Crystal; Space group; Case; Method; Remark; Result; measured
Ge2 Se8 Si1 Sn1; P-4, No. 81; -; DFT-PBEsol; without LO-TO splitting; highest phonon wavenumber at q = 0 (without LO–TO splitting) 429 cm-1; -
vanadium rhodium antimonide VRhSb; F-43m, No. 216; at 5 GPa; DFT-PBEsol; -; cell volume per atom 17.5 Å³ per atom; -
Ga5In3N8; P3m1; -; DFT-PBEsol; -; theoretical smallest direct gap 0.336 eV; -
Hf1 S3 Se3 Zr2; P3m1, No. 156; -; MACE-MPA-0+D3(BJ) (machine-learned potential); -; "VRH shear modulus G 21.90 GPa; isotropic Young's modulus in the Voigt–Reuss–Hill (VRH) scheme 55.64 GPa; C11 129.7 GPa; C12 25.40 GPa; C13 11.43 GPa; C33 49.95 GPa"; -
beryllium cadmium zinc sulfide BeCd₂ZnS₄; R3m, No. 160; -; HISS+SOC; -; theoretical band gap 3.04 eV; -
Bi2 O6 S1; C2/c, No. 15; -; DFT (LDA); -; ΔHf -1.55 eV atom⁻¹; -
intermetallic TiIrPtAu; Pmmm, No. 47; -; PET-OMat-S (machine-learned potential); -; lowest Γ-point phonon frequency excluding acoustic modes (imaginary reported as negative) 90.59 cm-1; -
Au2 S1 Sn1 Te2; P3m1, No. 156; -; hybrid DFT (HSE06); without LO-TO splitting; highest phonon wavenumber at q = 0 (without LO–TO splitting) 173 cm-1; -
In4P2AsSb; P3m1; -1% biaxial strain in the (0001) plane; DFT (r2SCAN); -; lowest Γ-point phonon frequency excluding acoustic modes (imaginary reported as negative) 31.34 cm-1; -
intermetallic MoIr; Cmmm, No. 65; -; TASK; -; "N(E) within ~0.2 eV of EF 0.745 states/eV per atom; average vF 4.395 10⁵ m/s"; -
magnesium cadmium selenide MgCdSe₂; Cm, No. 8; -; DFT-PBEsol; -; "Γ-point frequency of the computational cell's topmost phonon branch 288.8 cm-1; enthalpy of mixing ΔH_mix from the F-43m end members CdSe and MgSe 1.763 meV atom⁻¹"; -
Ag2 Ca1 S3 Se1 Si1; P1, No. 1; -; MACE-MPA-0 (machine-learned potential); doubtful: it relaxed to a cell whose proportions differ from the given one's by over 8%; ΔHf -0.78 eV atom⁻¹; -
hafnium zirconium vanadium germanide HfZrV₂Ge₂; I4mm, No. 107; -; r2SCAN+SOC; -; cell volume per atom 16.6 Å³ per atom; -
intermetallic VRh; Pm-3m, No. 221; -; PBEsol+DMFT; -; "highest long-lived on-site d-electron moment in the paramagnetic (PM) phase 1.070 μ_B; maximum equal-time d-shell moment 2.122 μ_B; m*/m_band 1.837"; -
intermetallic TiRhPtIn; I-4m2, No. 119; -; PET-OMat-S (machine-learned potential); -; ΔHf -0.69 eV atom⁻¹; -
Bi3 Br2 I1 Sr6; C2/m, No. 12; -; hybrid DFT (HSE06); -; theoretical smallest direct gap 1.297 eV; -
cesium rubidium telluride Cs₃Rb₅Te₄; Pm, No. 6; -; SCAN+rVV10; -; cell volume per atom 48.0 Å³ per atom; -
chalcopyrite AgInTe₂; -; at 0.5 GPa; HISS; -; cell volume per atom 33.4 Å³ per atom; AgInTe2 (I-42d) at ambient pressure: volume 33.02 Å³/atom (diffraction)
zinc telluride ZnTe; -; +4.5% shear strain between [001] and [110]; DFT-PBEsol; -; lowest Γ-point phonon frequency excluding acoustic modes (imaginary reported as negative) 181.7 cm-1; -
W2Ru3Al3; P-6m2; -; hybrid DFT (HSE06); doubtful; N(E) within ~0.2 eV of EF 0.465 states/eV per atom; -
Ge1 Pt2 Si1 Zr2; R3m, No. 160; -; PBEsol on HSE06 bands + spin-orbit coupling; -; "isotropically averaged electron mobility μe at room temperature 59.05 cm²/Vs; basal-plane component of the electron mobility tensor at room temperature 59.53 cm²/Vs; electron mobility μe in the c direction at room temperature 58.09 cm²/Vs; isotropically averaged hole mobility (T = 300 K) 141.8 cm²/Vs; μh (⊥ c, 300 K) 142.7 cm²/Vs; μh (∥ c, 300 K) 139.8 cm²/Vs"; -
silver bismuth oxide AgBi₃O₆; P2/m, No. 10; -; MACE-MPA-0 (machine-learned potential); without LO-TO splitting; highest phonon wavenumber at q = 0 (without LO–TO splitting) 522 cm-1; -
indium nitride InN; F-43m, No. 216; +1.2% uniaxial strain along [111]; DFT (LDA); -; cell volume per atom 15.2 Å³ per atom; unstrained InN (P63mc): volume 15.39 Å³/atom (diffraction)
C1 Ge2 Si3; I-4m2, No. 119; -; DFT (r2SCAN); doubtful: two programs disagree under PBEsol; lowest Γ-point phonon frequency excluding acoustic modes (imaginary reported as negative) 100.7 cm-1; -